Crystal	Space group	System	measured	Method	Result
AgScTe2	P-3m1	-	-	Meep, on r2SCAN+rVV10 with the gap of HSE06	WGP ER (λ = 365 nm) 27.7 dB; WGP transmittance at 365 nm 66 %
InSbSe	Pnma, no. 62	-	-	r2SCAN+rVV10	atomic volume 29.5 Å^3/atom
LiTi₄N₄	I4/mmm, no. 139	spin-orbit: if heavy	-	r²SCAN	electrical resistivity of a square nanowire 8 nm wide at room temperature (r2SCAN, with any SOC correction) 30.2 μΩ cm
Ca4VO5	I4/m	temperature: 300, mass of: V, mass: 184.0	-	Boltzmann equation in r2SCAN+U, with V's mass set to 184	r2SCAN+U BTE mode-averaged phonon linewidth normalized by frequency at room temperature with mass substitution on one element 1.64 %; κ_C/(κ_P + κ_C) at room temperature (phonon BTE, r2SCAN+U, mass substitution on one element) 3.59 %; τ_4ph⁻¹/τ_tot⁻¹ of heat-carrying modes (300 K, BTE, r²SCAN+U, modified mass for one element) 13.2 %; phonon mean free path at 50% cumulative lattice thermal conductivity at room temperature (BTE, r2SCAN+U, one element's mass changed) 144.1 nm
Hf₂(CN₂)F₆	I222, no. 23	-	-	r2SCANh	net spin moment 0.00 Bohr magnetons per atom
V₃Si₂O₈	Pc, no. 7	-	-	r2SCAN+U	density 4.25 g/cc; formation energy with respect to competing phases 26 meV per atom
(001) Ni₃Ge surface	Pmmn, no. 59	spin-restricted	-	r²SCAN	surface formation energy 1.61 J/m2
KBiP₂S₆	P2₁, no. 4	-	optical gap = 2.3 eV (give or take 0.1, at room temperature, by diffuse reflectance, on a powder)	DD-r2SCANH with spin-orbit coupling	computed electronic band gap 2.79 eV
CuAu-ordered CuGaS₂	P4̄m2, no. 115	-	-	TASK	computed offset of the lowest direct gap above the band gap from the TASK meta-GGA 0.00 eV
SnS	R3̄m, no. 166	-	SnS (Pnma): formation enthalpy = -100 kJ/mol (298 K)	r2SCAN+rVV10	ΔE_f -0.42 eV per atom
InS	C2/m, no. 12	-	InS (Pnnm): volume = 23.29 Å³/atom (diffraction)	r²SCAN	atomic volume 27.5 Å^3/atom
Ni₂AsSe	P6̄m2, no. 187	spin-orbit: if heavy	-	phonons alone in r2SCAN, at 300 K	resistivity due to phonon scattering at room temperature, calculated with the r2SCAN functional and any correction for spin-orbit interaction 24.84 μΩ cm; electronic mean free path ℓ at room temperature from r²SCAN, with any spin–orbit coupling correction included 4.4 nm
CaSc3O3N	Pm-3m	-	-	r²SCAN	net spin moment 0.00 Bohr magnetons per atom
Ni₂TiO₄	Fd3̄m, no. 227	temperature: 300	-	Boltzmann equation in r2SCAN+U+rVV10	mean relative phonon linewidth at room temperature (BTE, r2SCAN+U) 1.21 %; κ_C/(κ_P + κ_C) at room temperature (r2SCAN+U phonon BTE) 2.17 %
BiTe	Fm3̄m, no. 225	-	BiTe (tsumoite, hexagonal, P-3m1): density = 8.16 g/cm³	r2SCAN+rVV10	density 8.40 g/cc; formation energy with respect to competing phases 159 meV per atom; E_coh 2.60 eV per atom; DOS at the Fermi level 0.70 per eV per atom
AcH₂	Fm3̄m, no. 225	-	-	r²SCAN	ΔE_f -0.69 eV per atom